Q: What does LDA give for NbMoCSi (space group R3m) (-2.4% biaxial strain in the (11-20) plane)?
A: The average DOS within approximately ±0.2 eV of the Fermi level is 0.788 states/eV per atom and the mean Fermi velocity ⟨v_F⟩ is 3.622 10⁵ m/s.

Task: estimate the r2SCAN result for MoN2Ta (space group P3m1).
Answer: average DOS within approximately ±0.2 eV of the Fermi level 0.611 states/eV per atom and mean Fermi velocity ⟨v_F⟩ 2.931 10⁵ m/s

Task: estimate the vdW-DF-cx result for Pt3Se5Te (space group P3m1) (biaxially strained by +4.5% in the (0001) plane) (remark: doubtful: the average over energy may be far from the value at the Fermi level itself, and can even change the other way).
Answer: average DOS within approximately ±0.2 eV of the Fermi level 0.299 states/eV per atom

Task: estimate the PBEsol result for V6FeNi (space group Pm-3).
Answer: average DOS within approximately ±0.2 eV of the Fermi level 0.843 states/eV per atom

Task: estimate the LDA+SOC result for GeSn (space group Pmm2) (uniaxial strain ε = -2% along [010]) (remark: doubtful).
Answer: average DOS within approximately ±0.2 eV of the Fermi level 0.109 states/eV per atom

Q: What does PBE give for Cu4S3Se (space group P3m1)?
A: The average DOS within approximately ±0.2 eV of the Fermi level is 0.847 states/eV per atom.

Task: estimate the PBE+D3(BJ) result for I2P2SnTi (space group Pm) (at the lattice parameters of HfSnP2I2).
Answer: average DOS within approximately ±0.2 eV of the Fermi level 0.388 states/eV per atom

Task: estimate the PBEsol result for IrNi3Si2 (space group P-3m1).
Answer: average DOS within approximately ±0.2 eV of the Fermi level 0.407 states/eV per atom

Task: estimate the PBEsol result for Cu (space group Fm-3m).
Answer: average DOS within approximately ±0.2 eV of the Fermi level 0.296 states/eV per atom, mean Fermi velocity ⟨v_F⟩ 10.98 10⁵ m/s, Hill shear modulus 59.02 GPa, Young's modulus (Voigt–Reuss–Hill average) 158.3 GPa, elastic modulus C11 206.1 GPa and elastic modulus C12 146.0 GPa
Experiment gives it a shear modulus of 48.3 GPa (fcc), a Young's modulus of 120 GPa (293 K, soft), a C11 of 170 GPa (fcc) and a C12 of 123 GPa (fcc, single crystal, 298 K).

Task: estimate the PBE result for C2TaW (space group P4/mmm) (biaxially strained by +1.2% in the (100) plane).
Answer: average DOS within approximately ±0.2 eV of the Fermi level 0.415 states/eV per atom, mean Fermi velocity ⟨v_F⟩ 8.080 10⁵ m/s and half-trace of the in-plane stress tensor (compression negative) 7.282 GPa

Task: estimate the r2SCAN result for Ag2CaHfSn4 (space group P4/mmm).
Answer: average DOS within approximately ±0.2 eV of the Fermi level 0.379 states/eV per atom

Q: What does PBE give for Ca2Pb3SnSb2 (space group P-4m2) (+0.75% shear strain between [110] and [001])?
A: The average DOS within approximately ±0.2 eV of the Fermi level is 0.567 states/eV per atom, the strain energy is 0.039 meV/atom and the shearing stress is 0.081 GPa.

Q: What does PBEsol give for N4Sc3Ti (space group Pm-3m) (uniaxial strain ε = +3% along [111]) (remark: doubtful)?
A: The average DOS within approximately ±0.2 eV of the Fermi level is 0.164 states/eV per atom.

Q: What does PBE give for Co3GeRuSi3 (space group R3) (biaxially strained by +1.5% in the (0001) plane)?
A: The average DOS within approximately ±0.2 eV of the Fermi level is 0.607 states/eV per atom, the spin polarization ratio near the Fermi energy is -53.74 % and the largest on-site spin moment is 0.288 μ_B.

Q: What does r2SCAN give for Ge2HfNi (space group Pmc21) (biaxially strained by +1.5% in the (001) plane)?
A: The average DOS within approximately ±0.2 eV of the Fermi level is 0.517 states/eV per atom.

Task: estimate the PBEsol result for N4Nb2TaTi (space group P4/mmm) (at p = 1.5 GPa).
Answer: average DOS within approximately ±0.2 eV of the Fermi level 0.444 states/eV per atom

Task: estimate the PBEsol result for MnP-type FeP (space group Pnma) (+3% shear strain between [100] and [001]).
Answer: average DOS within approximately ±0.2 eV of the Fermi level 0.289 states/eV per atom, largest on-site spin moment 0.579 μ_B, strain energy 4.966 meV/atom and shearing stress 4.835 GPa
Experimentally, unstrained FeP (MnP-type orthorhombic, helimagnetic, Pnma) has an ordered moment of 0.37 μB (for Fe, neutron diffraction).

Task: estimate the optB88-vdW result for Fe2PtNi (space group P2/m).
Answer: average DOS within approximately ±0.2 eV of the Fermi level 0.905 states/eV per atom, mean Fermi velocity ⟨v_F⟩ 3.073 10⁵ m/s, spin polarization ratio near the Fermi energy -55.97 % and largest on-site spin moment 2.771 μ_B

Q: What does PBEsol give for B2 CoFe (at p = 3 GPa)?
A: The average DOS within approximately ±0.2 eV of the Fermi level is 0.734 states/eV per atom, the spin polarization ratio near the Fermi energy is -61.76 % and the largest on-site spin moment is 2.702 μ_B.
Measurements on CoFe (Pm-3m) at ambient pressure find an ordered moment of 2.9 μB (for Fe).

Task: estimate the BLYP result for PdPtSi2 (space group Pmn21) (-3% biaxial strain in (001), no Poisson relaxation).
Answer: average DOS within approximately ±0.2 eV of the Fermi level 0.271 states/eV per atom

Q: What does r2SCAN+SOC give for niobium(III) nitride (NbN) (space group Fm-3m)?
A: The average DOS within approximately ±0.2 eV of the Fermi level is 0.433 states/eV per atom, the mean Fermi velocity ⟨v_F⟩ is 8.917 10⁵ m/s, the Hill shear modulus is 127.5 GPa, the Young's modulus (Voigt–Reuss–Hill average) is 338.2 GPa, the elastic modulus C11 is 678.1 GPa and the elastic modulus C12 is 148.2 GPa.
Experimentally, it has a shear modulus of 165 GPa (Voigt average of elastic constants measured by neutron scattering), a Young's modulus of 360 GPa (cubic, 298 K), a C11 of 608 GPa (295 K, neutron scattering) and a C12 of 134 GPa (295 K, neutron scattering).

Q: What does PBEsol give for LiDySe2 (space group R-3m)?
A: The average DOS within approximately ±0.2 eV of the Fermi level is 1.397 states/eV per atom, the mean Fermi velocity ⟨v_F⟩ is 0.545 10⁵ m/s, the spin polarization ratio near the Fermi energy is -98.56 % and the largest on-site spin moment is 4.799 μ_B.

Q: What does PBEsol give for HfSn (space group P213)?
A: The average DOS within approximately ±0.2 eV of the Fermi level is 0.842 states/eV per atom.

Task: estimate the PBE result for PdReSe4 (space group P3m1) (at p = 0.5 GPa).
Answer: average DOS within approximately ±0.2 eV of the Fermi level 1.034 states/eV per atom and largest on-site spin moment 0.000 μ_B

Q: What does LDA give for C2GeIn4 (space group R3m) (remark: doubtful: the k-mesh, or the interpolation on it, may be too coarse)?
A: The average DOS within approximately ±0.2 eV of the Fermi level is 0.308 states/eV per atom.

Task: estimate the r2SCAN result for HfN3V2 (space group P-3m1) (at the lattice parameters of HfZr2N3).
Answer: average DOS within approximately ±0.2 eV of the Fermi level 0.371 states/eV per atom, spin polarization ratio near the Fermi energy 29.57 % and largest on-site spin moment 0.606 μ_B

Task: estimate the rev-vdW-DF2 result for AsBrCr (space group P-6m2) (at the lattice parameters of MoAsBr).
Answer: average DOS within approximately ±0.2 eV of the Fermi level 1.155 states/eV per atom, spin polarization ratio near the Fermi energy 37.43 % and largest on-site spin moment 2.070 μ_B

Task: estimate the vdW-DF-C09 result for AlWN2 (space group P-3m1).
Answer: average DOS within approximately ±0.2 eV of the Fermi level 0.237 states/eV per atom and mean Fermi velocity ⟨v_F⟩ 7.224 10⁵ m/s

Q: What does LDA (VWN) give for body-centered cubic strontium?
A: The average DOS within approximately ±0.2 eV of the Fermi level is 1.075 states/eV per atom and the mean Fermi velocity ⟨v_F⟩ is 2.941 10⁵ m/s.

Task: estimate the PBEsol result for RuIr3Ni2Si3 (space group P3m1) (-1% uniaxial strain along [0001]).
Answer: average DOS within approximately ±0.2 eV of the Fermi level 0.681 states/eV per atom, strain energy 0.762 meV/atom and uniaxial tensile stress (negative in compression) -1.633 GPa

Task: estimate the PBE result for CNNbZr (space group R3m).
Answer: average DOS within approximately ±0.2 eV of the Fermi level 0.328 states/eV per atom and mean Fermi velocity ⟨v_F⟩ 6.732 10⁵ m/s

Task: estimate the PBE result for antiperovskite Yb3SnO (space group Pm-3m).
Answer: average DOS within approximately ±0.2 eV of the Fermi level 0.045 states/eV per atom, Hill shear modulus 53.76 GPa, Young's modulus (Voigt–Reuss–Hill average) 125.3 GPa, elastic modulus C11 130.2 GPa, elastic modulus C12 28.62 GPa and elastic modulus C44 55.85 GPa